r2SCAN meta-GGA gives the Mn-Fe-Co-Ni compound MnFeCo3Ni3 (P-4m2) (-3% equibiaxial strain in (001)) a total magnetic moment per atom of 1.73 Bohr magnetons per atom.
GGA-PBE predicts that Co2NBr (P3m1) (remark: doubtful) has a N(E) within ~0.2 eV of EF of 0.943 states/eV per atom, an average electron speed at the Fermi level of 1.786 10⁵ m/s, a spin polarisation in the vicinity of the Fermi level of -9.92 % and a largest on-site spin moment of 1.491 μ_B.
GGA-PBE predicts that rock-salt LiCl (Fm-3m) (remark: without LO-TO splitting) has a top zone-centre optical mode of 172 cm⁻¹. In experiments on LiCl (Fm-3m), the highest zone-centre phonon is 201 cm⁻¹ (film, far-infrared transmission).
revPBE predicts that FeCoB2 (I-4m2) has a total magnetic moment per atom of 0.39 Bohr magnetons per atom.
PBE+D3(BJ) predicts that ordered Hg0.5Mg0.5Se (P63mc) has a V/N of 27.6 Å³ per atom.
PET-OMat-S (machine-learned potential) gives ordered Zr1.5Ti1.5Hg (R32) a V/N of 19.9 Å³ per atom.
r2SCAN meta-GGA predicts that a nanosheet of ordered GaTe0.25Se0.25S0.5 (remark: doubtful) has an ionization potential (IP) of 5.57 eV.
GGA-PBE gives copper bismuth sulfide (CuBiS2) (Amm2) a N(E) within ~0.2 eV of EF of 0.258 states/eV per atom and an average electron speed at the Fermi level of 4.368 10⁵ m/s.
MACE-MPA-0 (machine-learned potential) predicts that TaNbN2 (I41/amd) has a V/N of 11.1 Å³ per atom.
GGA-PBEsol predicts that B2 CsBr has a V/N of 36.5 Å³ per atom.
MACE-MPA-0 (machine-learned potential) predicts that niobium tungsten sulfide (NbW3S8) (Cmcm) (remark: doubtful: it includes the strain energy of another functional's geometry) has an energy relative to the ordered Pmm2 structure of 7.282 meV per atom.
GGA-PBE predicts that Ba2ScNbO6 (Pmm2) (remark: doubtful) has a theoretical Eg of 1.40 eV.